We ran revTPSS on cubic TiNbMoAl [F-43m] (remark: doubtful) and found that its density of states within about 0.2 eV of the Fermi energy is 0.340 states/eV per atom and its ⟨vF⟩ is 2.214 10⁵ m/s.
We ran PBEsol on rhombohedral BaCaF2Cl2 [R-3m] and found that its effective mass of electrons is 1.00 mₑ.
We ran PBEsol on macedonite (lead titanate) (+2% biaxial strain in the (001) plane, other dimensions held) and found that its ε(0) is 112.7. In the lab, unstrained PbTiO3 (tetragonal perovskite, P4mm) shows a static permittivity of 200 (298 K).
When wurtzite boron phosphide is calculated with PBEsol, the ε(0) is 9.4. Experiment gives BP (F-43m) a static permittivity of 11.
We ran r²SCAN+rVV10 on trigonal ReMoS3Se [P3m1] (remark: doubtful: it includes the strain energy of another functional's geometry) and found that its formation enthalpy is -0.65 eV/atom.
We ran PET-OMat-S (machine-learned potential) on orthorhombic HfTiN2 [Pmmn] and found that its incompressibility is 248 GPa.
When orthorhombic Sn2GeSi [Pmm2] is calculated with LDA, the lattice parameter a is 4.193 Å, the b-axis lattice constant is 4.253 Å, the unit cell dimension c is 6.035 Å, the volumetric mass density is 5.217 g/cm3, the mean NN distance is 2.528 Å and the shortest Si nearest-neighbour distance is 2.460 Å.
When Ga2Te5 [I4/m] is calculated with optB88-vdW, the theoretical minimum direct band gap is 0.710 eV. Measurements on Ga2Te5 (I4/m) find a smallest direct gap of 1.36 eV (film, optical absorption corrected for scattering).
When rhombohedral indium (In) [R-3m] is calculated with PBEsol (remark: doubtful), the density of states within about 0.4 eV of the Fermi energy is 0.444 states/eV per atom.
We ran HSE06@PBE on orthorhombic CdMg3Se4 [Amm2] and found that its theoretical minimum direct band gap is 2.787 eV.
When trigonal Mg8S5Se3 [P3m1] is calculated with HSE03, the theoretical minimum direct band gap is 3.472 eV.
When tetragonal Eu2NdMn6Si6 [I4/mmm] is calculated with PBE+U, the volume per atom is 16.9 Å^3/atom.
When Ru3Cu [Pmm2] is calculated with r²SCAN+rVV10, the volume per atom is 13.1 Å^3/atom.
When cubic LiTl2InF6 [Fm-3m] (+2% uniaxial strain along [001]) is calculated with vdW-DF2, the energy relative to the unstrained structure is 0.474 meV/atom and the axial stress under uniaxial loading (tensile positive) is 0.444 GPa.
When fcc ruthenium is calculated with PBE, the volume per atom is 14.0 Å^3/atom. In the lab, Ru (P63/mmc) shows a volume of 13.55 Å³/atom (diffraction).
We ran PBEsol on cubic Co2NiSn [Fm-3m] and found that its formation enthalpy is 0.02 eV/atom.
We ran PW91 on tetragonal vanadium dioxide (VO2) [P4_2/mnm] (on the lattice of NbO2) and found that its density of states within about 0.2 eV of the Fermi energy is 0.640 states/eV per atom, its spin polarisation near the Fermi level is 99.99 % and its maximum atom-resolved spin moment is 1.164 Bohr magnetons.
When β-silicon nitride (started as P63/m) is calculated with PBE, the lattice parameter a is 7.662 Å, the unit cell dimension c is 2.925 Å, the volumetric mass density is 3.133 g/cm3, the mean NN distance is 1.745 Å and the smallest separation between any silicon atom and another atom is 1.742 Å. Experiment gives it a = 7.59, c = 2.9 Å (β) and a density of 3200 kg/m³, or 3.2 g/cm³ (β).
We ran PBEsol on Hf5SiN8 [I-4] and found that its formation enthalpy is -1.42 eV/atom.
When NaFeF3 [Cmcm] (spins ferromagnetic) is calculated with PBE, the net spin moment is 0.80 Bohr magnetons per atom.
When Co2PtPd [Pmmm] (+1.5% biaxial strain in the (001) plane) is calculated with PBEsol, the volume per atom is 13.1 Å^3/atom.
When rhombohedral Ni3Au3Sn2 [R-3m] is calculated with MACE-MPA-0 (machine-learned potential), the volume per atom is 16.8 Å^3/atom.
When TiSiC2 [P-4m2] is calculated with r²SCAN0, the theoretical band gap Eg is 2.61 eV.
We ran PBEsol on rhombohedral Ta3Al2C3Si2 [R3m] (+1.5% biaxial strain in the (10-10) plane) and found that its theoretical band gap Eg is 0.00 eV.